| compound | space group | system | expt. | theory | remark | result |
|---|---|---|---|---|---|---|
| ordered Mg0.5Hg0.5Se0.5Te0.5 | Pmm2 | keeping the CdHgSeTe lattice | - | DFT-PBE | doubtful: the gap is so narrow that the bands may be inverted | directional harmonic mean hole mass ⟨1/mh*⟩⁻¹ 0.111 m₀ |
| ordered In0.5Ga0.5S | - | freestanding sheet, in-plane εxx = εyy = +1% | - | DFT-r2SCAN | doubtful | directional harmonic mean hole mass ⟨1/mh*⟩⁻¹ 2.966 m₀ |
| Ge3Hf3N8 | P-6 | - | - | PET-OMat-S (machine-learned potential) | - | VRH shear modulus G 34.94 GPa; Hill Young's modulus EH 96.83 GPa; single-crystal elastic constant C11 189.7 GPa; single-crystal elastic constant C12 130.0 GPa; single-crystal elastic constant C13 92.80 GPa; single-crystal elastic constant C33 261.9 GPa |
| alpha-Ga2O3 | R-3c | -1% biaxial strain in the (11-20) plane | Ga2O3 (alpha (corundum, rhombohedral), R-3c): electron mass 0.297 m_e (film, in the basal plane, infrared ellipsometry) | DFT-PBE | - | conduction-band effective mass 0.21 m₀ |
| α-hafnium | - | - | - | DFT-PBEsol | without LO-TO splitting | highest-frequency Γ mode without LO–TO splitting 104 1/cm |
| ordered Mg0.75Hg0.25S0.5Se0.5 | Cm | - | - | DFT (LDA) | doubtful | directional harmonic mean hole mass ⟨1/mh*⟩⁻¹ 0.698 m₀ |
| ordered Sn0.125Si0.875C | P3m1 | +3% [0001]/[1-100] shear strain | - | HSE06@PBE | - | calculated minimum direct band gap 3.433 eV |
| Mg2SnCdSe4 | P4/mmm | - | - | DFT-PBEsol | - | average volume per atom 22.6 Å3/atom |
| BC8 silicon | - | (001) biaxial strain, ε = +3% | unstrained Si (Ia-3): volume 18.26 Å³/atom (diffraction) | DFT-PBE | - | average volume per atom 19.3 Å3/atom |
| iridium oxide | P42/mnm | -3% axial strain in the [110] direction | - | DFT-PBEsol | - | density of states N(E) averaged over approximately EF ± 0.2 eV 0.458 states/eV per atom; elastic strain energy 15.29 meV/atom; applied uniaxial stress (σ > 0 for tension) -15.88 GPa |
| ScBi2AlO6 | R3 | +3% biaxial strain in the (0001) plane, other dimensions held | - | DFT-PBEsol | - | elastic strain energy 23.14 meV/atom; mean in-plane stress (negative in compression) 9.711 GPa |
| W2IrPt | Pmm2 | - | - | PET-OMat-S (machine-learned potential) | without LO-TO splitting | highest-frequency Γ mode without LO–TO splitting 185 1/cm |
| GeC7 | P-43m | (001) biaxial strain, ε = -0.5% | - | DFT-PBE | - | directional harmonic mean hole mass ⟨1/mh*⟩⁻¹ 0.349 m₀; elastic strain energy 1.240 meV/atom; mean in-plane stress (negative in compression) -3.854 GPa |
| Mn6InGaC2 | P4/mmm | +3% biaxial strain in the (001) plane, other dimensions held | - | TPSS | - | magnetic moment 1.44 μB per atom |
| BiTaSe4 | P-6m2 | (0001) biaxial strain, ε = +1.5% | - | PBE+D3(BJ) | - | density of states N(E) averaged over approximately EF ± 0.2 eV 0.767 states/eV per atom; elastic strain energy 3.939 meV/atom; mean in-plane stress (negative in compression) 1.758 GPa |
| As3Sb | Pm | - | - | DFT-PBEsol | - | average volume per atom 23.3 Å3/atom |